Simulation summary

| formula | space group | functional | longitudinal elastic wave velocity [km/s] | transverse sound velocity [km/s] | T_D [K] | experiment |
|---|---|---|---|---|---|---|
| orthorhombic Sb2Se3 | Pnma | optB88-vdW | 2.68 | 1.40 | 146 | Debye temperature 240 K (80 K) |
| AlB2-type chromium diboride | P6/mmm | MS2 | 10.1 | 6.42 | 1055 | Debye temperature 726 K |
| ThCr2Si2-type BaPd2As2 | - | optB88-vdW | 3.87 | 2.06 | 244 | BaPd2As2 (ThCr2Si2-type tetragonal, I4/mmm): Debye temperature 144 K (single crystal, calorimetric, specific heat) |
| chalcopyrite CuGaSe2 | I-42d | AM05 | 4.43 | 2.37 | 280 | Debye temperature 275 K (chalcopyrite) |
| half-Heusler titanium nickel stannide | F-43m | vdW-DF3-opt2 | 5.57 | 3.11 | 399 | Debye temperature 417 K (calorimetric, low-temperature specific heat) |
| rhombohedral sulphur | - | DFT-LDA | 3.84 | 2.31 | 266 | S (orthorhombic, Fddd): Debye temperature 165 K (0 to 10 K, calorimetric) |
| A15 niobium stannide | Pm-3n | PBE+D3 | 5.02 | 2.07 | 265 | Debye temperature 234 K (polycrystal, 98.3% dense, calorimetric, T^3 term of the normal-state heat capacity below 22 K) |
| A15 vanadium-gallium | - | rVV10 | 5.46 | 1.77 | 248 | Debye temperature 310 K (calorimetric, 0 K value, argon-quenched from 1250 °C) |